First-principles data

Formula, Space group, System, Theory, Remark, Result, experimental value
BaGeO₃, No. 19, "(100) face, 6.8 Å thick", DFT-r2SCAN, -, ⟨d_NN⟩ 1.907 Å; slab thickness between the outermost nuclei 4.585 Å; separation of the closest pair of atoms 1.695 Å, -
BeP₂, No. 15, "vanadium dopant on a P site (site 1 of 5), 1 out of 16", DFT (LDA), doubtful: it includes the strain energy of another functional's geometry, substitution energy 4.14 eV, -
ordered Zr₀.₅Ti₀.₅Se₂, No. 10, "Nb_{Zr} defect, 1 out of 4", r²SCAN+D3(BJ)-ATM, -, substitution energy 1.99 eV, -
ordered MoSi₀.₅Ge₁.₅, No. 8, "neutral V_{Ge} defect (next to 5 Ge and 5 Mo), 36-atom cell, μ_i = μ_i(pure element)", DFT-HSE06, doubtful: it includes the strain energy of another functional's geometry, E_form 2.62 eV, -
NaCl-type NpN, -, -, HISS, "doubtful: the cells may be in different spin or electronic states, so their differences needn't come from the stated change", highest spin moment of any atom 2.812 μ_B, "ordered moment = 1.4 μB (for Np, on a polycrystal)"
Co5Ni2, C2/m, "(001) surface, 16.2 Å film", vdW-DF2, doubtful: it includes the strain energy of another functional's geometry, specific surface energy 1.94 J/m², -
In₂Pd₄Ti₃, No. 164, "(101̄0) face, 15.4 Å thick", DFT-r2SCAN, -, magnetic moment per atom 0.22 μB/atom, -
ordered CdSe₀.₂Te₀.₈, No. 119, "(100) face, 6.8 Å thick", DFT-PBEsol, -, electron affinity (EA) 3.96 eV, -
In₃NiRh₂, No. 164, -, PET-OMat-S (machine-learned potential), -, cell volume per atom 16.6 Å³ per atom, -
Ni₄CoHf, No. 216, -, DFT-r2SCAN, -, density of states N(E) averaged over approximately E_F ± 0.4 eV 0.806 states/eV per atom; degree of spin polarisation around E_F -39.17 %; highest spin moment of any atom 1.830 μ_B, -
AlCo₂Ge, No. 123, "Si_{Ge} defect, 1 out of 8", DFT-r2SCAN, -, density of states N(E) averaged over approximately E_F ± 0.4 eV 0.476 states/eV per atom, -
Y2ZrCo2, Immm, "(100) surface, 3.8 Å film", DFT-r2SCAN, -, electron work function 2.86 eV, -
GaInO₃ II, -, "Cu_{Ga} defect, 1 out of 6", DD-RSH-CAM, doubtful, calculated max. energy gap near E_F 3.776 eV, "undoped GaInO3 (β-Ga2O3 type, C2/m): band gap = 3.3 eV (approximate)"
Cr₅P₄, No. 87, "Fe_{Cr} defect (12-fold site), 1 out of 15", DFT-r2SCAN, -, density of states N(E) averaged over approximately E_F ± 0.4 eV 0.542 states/eV per atom; degree of spin polarisation around E_F 7.94 %; total spin magnetic moment of the cell 2.645 μ_B; highest spin moment of any atom 2.423 μ_B, -
ordered Hf₀.₈Ti₀.₂N, No. 87, -, DFT-PBEsol, without LO-TO splitting, highest-frequency Γ mode without LO–TO splitting 565 cm⁻¹, -
YAuBi2, P4/mmm, -, BEEF-vdW, -, density of states N(E) averaged over approximately E_F ± 0.4 eV 0.484 states/eV per atom, -